We ran PBEsol on MoZn2 in Cmcm and found that its mean atomic volume is 14 Å^3/atom.

When V2MoPb in Ama2 is calculated with SCAN, the computed energy gap is 0.0 eV.

We ran r2SCAN on monoclinic NiAu₂ in C2/m (at 8 GPa) (remark: doubtful) and found that its mean atomic volume is 15 Å^3/atom.

We ran r2SCAN+D3(BJ) on trigonal ZrPt₄Se₈Te₂ in P3m1 (remark: without LO-TO splitting) and found that its ω_max(Γ) is 255 cm⁻¹.

When trigonal SrPbTeO₆ in P312 is calculated with WC, the mean atomic volume is 15 Å^3/atom.

When trigonal V₂TiS₄Se₂ in P3m1 is calculated with PBEsol+DMFT, the largest screened d-shell local moment in the paramagnetic phase is 0.546 μ_B, the maximum instantaneous local moment of a d shell is 1.834 μ_B and the quasi-particle mass in units of the bare band mass is 1.526.

When tetragonal CoNi₂Ga₃ in P4/mmm is calculated with r2SCAN, the mean atomic volume is 12 Å^3/atom.

We ran r2SCAN on orthorhombic RbMgAgTe₂ in Cmme and found that its mean atomic volume is 35 Å^3/atom.

When Ca2NF in Fd-3m is calculated with HSE12s, the computed minimum vertical band gap is 2.959 eV.

When orthorhombic BaRu₂Ga₅ in Immm (on the lattice of BaCo2Ga5) is calculated with r2SCAN, the mean nearest-neighbour distance is 2.545 Å and the ⟨d_NN⟩ (Ru site, 7-fold coordination) is 2.500 Å.

We ran HSE06 on rhombohedral V₂GaC in R-3m and found that its enthalpy of formation is -0.6 eV per atom.

When B7N3Sb2As2 in P1 is calculated with PBEsol (remark: doubtful), the electron band mass is 0.39 mₑ.

We ran PBEsol on Sn7Si2C in R3m and found that its mean atomic volume is 28 Å^3/atom.

When tetragonal Al₄TaC₅ in I4/m is calculated with HISS, the computed energy gap is 0.0 eV.

We ran MACE-MPA-0 (machine-learned potential) on MnGaAl2 in I4/mmm and found that its B_0 is 92 GPa.

We ran HSE06 on monoclinic Zr₂NiGeSi in C2/m (+1.2% biaxial strain in the (001) plane) and found that its computed energy gap is 0.0 eV.

When rhombohedral CuInSi₂O₆ in R3 (+1% biaxial strain in the (0001) plane) is calculated with HSE06, the strain perpendicular to the (0001) plane is -0.668 %.

We ran LAK on trigonal HfPtS₃Te in P3m1 and found that its hole effective mass m_h* harmonically averaged over directions is 1.723 mₑ.

When CsMgZn3As3 in Pmm2 is calculated with r2SCAN, the lowest photon energy hν with α ≥ 10 μm⁻¹ is 2.324 eV, the power reflection coefficient at 589 nm is 33.82 %, the n(589 nm) is 3.755, the imaginary refractive index (589 nm) is 0.292, the n(193 nm) is 1.014 and the imaginary refractive index (193 nm) is 2.149.

When triclinic C₂₂H₁₀Cl₄N₂ in P-1 is calculated with r2SCAN+D3(BJ), the mean atomic volume is 12 Å^3/atom. When it is measured, the volume is 12.57 Å³/atom (174 K, diffraction).

When tetragonal Cs₂WBr₄I₂ in I4/mmm is calculated with PBEsol, the enthalpy of formation is -1.1 eV per atom.

When monoclinic Hf₅Fe in C2/m (+1.5% uniaxial strain along [001], other dimensions held) is calculated with r2SCAN, the mean nearest-neighbour distance is 2.768 Å, the shortest Fe nearest-neighbour distance is 2.554 Å and the distance from Fe to its farthest first-shell neighbor is 2.554 Å.

When monoclinic Ti₆C₅S in C2/m (at 3 GPa) is calculated with OFR2, the N(E) within ~0.4 eV of E_F is 0.299 states/eV per atom.

When Ta2TiMo9 in Immm is calculated with SevenNet-l3i5 (machine-learned potential), the Voigt–Reuss–Hill shear modulus is 50.07 GPa, the aggregate Young's modulus Y (VRH) is 140.2 GPa, the Poisson's ratio (Hill) is 0.400, the longitudinal sound speed in the polycrystalline material is 5.258 km s⁻¹, the polycrystalline transverse sound velocity is 2.145 km s⁻¹ and the elastic-constant Debye temperature T_D is 285.8 K.